* szomolnokite (FeSO$_4$·H$_2$O): LDA cell volume per atom 9.4 Å3/atom [experimental value: volume 10.12 Å³/atom (298 K, diffraction)]
* CsGeB$_3$O$_7$ [Pna2$_1$, #33]: revPBE+D3 cell volume per atom 14.1 Å3/atom [experimental value: volume 13.69 Å³/atom (293 K, diffraction)]
* YAG (yttrium aluminium garnet): r2SCAN a-axis lattice constant 12.010 Å [experimental value: a = 12.002 Å (garnet)]
* Rb$_4$Ge(P$_2$S$_6$)$_2$ [C2/c, #15]: r2SCAN+rVV10 cell volume per atom 26.8 Å3/atom [experimental value: volume 27.35 Å³/atom (293 K, diffraction)]
* CeRhAs [Pnma, #62]: SCAN elastic stiffness constant C$_{33}$ 228 GPa, elastic stiffness constant C$_{44}$ 36.9 GPa, elastic stiffness constant C$_{66}$ 42.1 GPa
* EuF$_2$ (europous fluoride) [Fm$\bar{3}$m, #225]: BLYP frequency of the q = 0 transverse optical mode 155 1/cm [experimental value: zone-centre TO phonon 203 cm⁻¹ (fluorite, 80 K)]
* UO2 [Fm-3m]: r2SCAN+rVV10 energy of cohesion 7.59 eV/atom [experimental value: cohesive energy 7.303 eV per atom (heats of formation)]
* Ba$_3$GeS$_5$ [Pnma, #62]: HSE06 theoretical minimum vertical gap between the valence and conduction bands 3.33 eV [experimental value: band gap 3.0 eV (orthorhombic, single crystal)]
* defect chalcopyrite mercury gallium sulfide: revTPSS a-axis lattice constant 5.598 Å, unit-cell parameter c 10.252 Å [experimental value: a = 5.507, c = 10.23 Å (tetragonal)]
* euclase (BeAlSiO$_4$(OH)): r2SCAN (remark: of the electrons alone, at long wavelengths) optical refractive index 1.65, linear birefringence 0.0193 [experimental value: refractive index 1.655 (euclase, single crystal, at 589 nm, single value), size of the birefringence 0.019 (euclase, single crystal, at 589 nm)]
* cubic lithium iodide: HSE06 bulk modulus 20 GPa [experimental value: bulk modulus 16.8 GPa (piston volume)]
* L12 YbIn$_3$: BLYP ΔH$_f$ -0.28 eV/atom
* rock-salt sodium fluoride [Fm$\bar{3}$m, #225]: PET-MAD (a learned potential that was trained on r2SCAN), at its own relaxed structure and not DFT's cell volume per atom 12.1 Å3/atom [experimental value: volume 12.49 Å³/atom (341 K, diffraction)]
* A15 triniobium germanide: r2SCAN+D4 ΔH$_f$ -0.34 eV/atom
* BaCrO4 [Pnma]: PBEsol ΔH$_f$ -2.48 eV/atom [experimental value: formation enthalpy -1446 kJ/mol (298 K)]
* Mo$_2$BC (molybdenum boron carbide) [Cmcm, #63]: optB86b-vdW bulk modulus 326 GPa
* K2Hg(CN)4 [Fd-3m]: RPBE ΔH$_f$ 0.04 eV/atom [experimental value: formation enthalpy -32.2 kJ/mol]
* scacchite (MnCl2) [R-3m]: PBE Mn spin moment 4.36 μB
* triclinic CuWO4 [P-1]: PBEsol ΔH$_f$ -1.63 eV/atom [experimental value: formation enthalpy -1105 kJ/mol (298 K)]
* wurtzite magnesium telluride: r2SCAN+D3 ΔH$_f$ -1.04 eV/atom [experimental value: formation enthalpy -208 kJ/mol (wurtzite (B4), 298 K)]
* Co2TiSi [Fm-3m]: optB88-vdW magnetization M 0.50 μB per atom [experimental value: saturation moment per atom 0.4725 μB (polycrystal, 2 K, SQUID-VSM saturation magnetization)]
* hexagonal Laves phase YOs$_2$: HSE06 Os spin moment 0.19 μB
* Pr2Te4O11 [C2/c]: HSE06, corrected for spin-orbit coupling (remark: 4f levels left out) theoretical electronic band gap 4.74 eV
* galena (PbS) [Fm-3m]: AM05 frequency of the q = 0 transverse optical mode 59.1 1/cm [experimental value: zone-centre TO phonon 67 cm⁻¹ (NaCl type, 77 K)]
* SmPO$_4$ (samarium(III) phosphate) [P2$_1$/c, #14]: revPBE+D3 (remark: 4f levels left out) theoretical electronic band gap 5.88 eV
* TaCl$_3$ (tantalum(III) chloride) [C2/m, #12]: PBE+D3 a-axis lattice constant 6.137 Å, b lattice parameter 9.805 Å, unit-cell parameter c 6.372 Å, β 106.41 °
* dolomite CaMg(CO3)2 [R-3]: optB86b-vdW elastic stiffness constant C$_{33}$ 111 GPa, elastic stiffness constant C$_{44}$ 41.8 GPa, elastic stiffness constant C$_{66}$ 68.0 GPa [experimental value: C33 113 GPa (dolomite, 298 K), C44 39.8 GPa (dolomite)]
* K$_2$SiO$_3$ (potassium metasilicate) [P2$_1$/c, #14]: r2SCAN0 ΔH$_f$ -2.56 eV/atom [experimental value: K2SiO3 (phase not stated): formation enthalpy -365.9 kcal/mol, or -2.644 eV/atom (298 K)]
* zinc-blende indium monophosphide: HSE06+D3 (remark: of the electrons alone, at long wavelengths) optical refractive index 2.98, linear birefringence 0.000 [experimental value: refractive index 3.1 (at 4000 nm)]
* trirutile zinc tantalate: LDA high-frequency dielectric constant ε$_∞$ 5.69
* L12 Pd$_3$Pb: LDA a-axis lattice constant 3.999 Å [experimental value: a = 4.024 Å (cubic (fcc))]
* 1T-zirconium disulphide [P$\bar{3}$m1, #164]: RPBE (remark: it relaxed far from the starting structure) high-frequency dielectric constant ε$_∞$ 6.35 [experimental value: electronic permittivity 9.23 (in the basal plane, infrared reflectivity)]